Computed values

crystal & symmetry & theory & result & experiment \\
\hline
TiSi$_{3}$O$_{8}$ & P3$_{2}$21 & HSE06 & atomic volume 14.8 A^3/atom & - \\
Na$_{4}$FeO$_{4}$ & C2/c & r²SCAN+U & E$_{form}$ -1.57 eV/atom & - \\
Ti2CAs & P63/mmc & r2SCAN & atomic volume 13.3 A^3/atom & - \\
ZnTe & P4$_{2}$/mnm & r²SCAN+rVV10 & E$_{form}$ -0.47 eV/atom & ZnTe (F-43m): formation enthalpy -119.2 kJ/mol (experimental value from handbooks) \\